- tetragonal KNaAl2S4 (#82): r2SCAN+rVV10 calculated density 2.18 g/cm³, formation energy with respect to competing phases 43 meV atom⁻¹, E_coh 4.16 eV/atom
- cubic BaSnO3 (Pm-3m): r2SCAN+rVV10 conduction-band density of states effective mass 0.20 m₀, electron effective mass in the lightest direction 0.21 m₀, electron effective mass in the heaviest direction 0.21 m₀, interband spacing to the next-higher band at the electron band edge 3.83 eV, density of states effective mass of holes m_dh 6.36 m₀, smallest principal effective mass of holes 1.92 m₀ [experiment: BaSnO3 (cubic perovskite, Pm-3m): electron mass = 0.19 m_e (film, 1.6e+19 carriers per cm³, n-type, at or below this carrier density)]
- tetragonal HgGaBSe4 (#82): r²SCAN electronic part of the relative permittivity (ε_el) 7.86
- tetragonal thallium bismuth disulfide (TlBiS2) (#129): r2SCAN+rVV10 formation energy -0.44 eV/atom
- CsCl-type YIr: r2SCAN, from the Fermi surface ⟨ħω_p⟩ 3.70 eV
- orthorhombic LN (LiNbO3) (#62): HSE electronic part of the relative permittivity (ε_el) 5.22, minimum optical phonon frequency at q = 0 -178 cm⁻¹, highest optical phonon frequency for q → 0 including the nonanalytic term 910 cm⁻¹ [experiment: LiNbO3 (R3c): electronic permittivity = 4.5 (single crystal, at 1060 nm, square of refractive index at 1.06 um)]
- K2HfF6 (P-3m1): r²SCAN calculated density 4.38 g/cm³, formation energy with respect to competing phases 25 meV atom⁻¹, E_coh 5.17 eV/atom [experiment: K2HfF6 (C2/c): density = 4.76 g/cm³]
- orthorhombic scandium oxide fluoride (ScOF) (#59): r²SCAN electronic part of the relative permittivity (ε_el) 3.50
- hexagonal PtAsS (#187): r²SCAN lowest principal plasma energy 0.77 eV, solar absorptance of a flat surface 65 %, daylight transmittance at a film thickness of 200 nm 0.0 %
- AgInGeS4 (I-4): r2SCAN, of the electrons alone, at long wavelengths refractive index n 2.463, birefringence magnitude 0.020
- monoclinic KNbOBr4 (#5): optB86b-vdW calculated direct band gap 1.77 eV
- CuZnGe (F-43m): GGA-PBEsol V/N 15.4 Å³ per atom
- Fe2N (Pnnm): r²SCAN calculated density 6.95 g/cm³, E_coh 4.71 eV/atom, DOS at E_F 0.535 per eV per atom [experiment: Fe2N (phase not stated): density = 7.08 g/cm³ (X-ray density)]
- 2H-LiTaSe2: r²SCAN calculated bandgap energy 0.87 eV
- Na2WO4 (Fd-3m), temperature: 300: r²SCAN largest eigenvalue of κ_lat (r2SCAN, phonon BTE, T = 300 K) 2.42 W m⁻¹ K⁻¹, directionally averaged lattice thermal conductivity κ_l at 300 K for a monoisotopic composition (Peierls–Boltzmann equation, r2SCAN) 2.45 W m⁻¹ K⁻¹, four-phonon contribution to the total scattering rate of heat-carrying phonons at 300 K (BTE, r2SCAN) 11 %, mean free path above which phonons carry half of the heat at 300 K (Boltzmann transport, r²SCAN) 11.0 nm
- Be4WO7 (F-43m): HSE calculated bandgap energy 4.06 eV
- tetragonal La2NiN2 (#139): r2SCAN+rVV10 magnetic moment per atom 0.00 Bohr magnetons per atom
- orthorhombic Mg2RhB6 (#65): PBEsol, at 300 K with vibrations vibrationally corrected PBEsol equilibrium volume at 300 K 9.40 Å³ per atom
- hexagonal molybdenum sulfoselenide (MoSeS) (#187): HSE06+D3 V/N 17.7 Å³ per atom
- orthorhombic RbNa3Mg4F12 (#31): r²SCAN magnetic moment per atom 0.00 Bohr magnetons per atom
- rhombohedral zinc selenite (ZnSeO3) (#148): r2SCAN+rVV10 calculated density 4.91 g/cm³, E_coh 3.77 eV/atom [experiment: ZnSeO3 (orthorhombic): density = 4.75 g/cm³ (calculated from X-ray cell)]
- orthorhombic lead bismuth oxyiodide (PbBiO2I) (#63): HSE calculated bandgap energy 2.84 eV [experiment: PbBiO2I (alloy, I4/mmm): band gap = 2.34 eV (optical absorption)]
- tetragonal RaBaZnN2 (#123): r²SCAN electronic dielectric permittivity ε_el (r2SCAN meta-GGA) 6.39
- rhombohedral magnesium aluminum oxide (MgAl2O4) (#155): r²SCAN ε(0) 6.0 [experiment: MgAl2O4 (spinel, Fd-3m): static permittivity = 8.5 (ceramic, microwave frequency, sintered at 1450 C)]